Calculated properties

| crystal | symmetry | theory | result | measured |
|---|---|---|---|---|
| Fe3Co4Ni3 | P3m1 | MACE-MPA-0 (machine-learned potential) | elastic constant C44 48.27 GPa; Poisson's ratio (Hill average) 0.330; longitudinal speed of sound in a polycrystal 5.377 km/s; transverse speed of sound in a polycrystal 2.710 km/s; elastic Debye temperature 403.2 K | - |
| germanium-III | - | B1WC | calculated band gap 1.05 eV | - |
| HfTe5 | Cmcm | rev-vdW-DF2 | volume 33.2 Å³/atom | volume 32.95 Å³/atom (diffraction) |
| NaBaZrNbO6 | F-43m | DFT (PBEsol) | lowest optical phonon at the zone centre (negative if imaginary) -60.18 cm⁻¹; mean electronic relative permittivity 5.256; long-wavelength refractive index (mean over directions) 2.293; birefringence (extraordinary less ordinary index) 0.000 | - |
| Fe4CoGa5 | P4/mmm | PET-OMat-S (machine-learned potential) | lowest optical phonon at the zone centre (negative if imaginary) 74.95 cm⁻¹ | - |
| Bi4As2Te3 | P-3m1 | rVV10 | volume 32.7 Å³/atom | - |
| HgIn4As4Te | R3m | MACE-MPA-0+D3(BJ) (machine-learned potential) | lowest optical phonon at the zone centre (negative if imaginary) 14.82 cm⁻¹ | - |
| 1T-hafnium diselenide | - | r2SCAN meta-GGA | mean electron mass 0.49 m_e | - |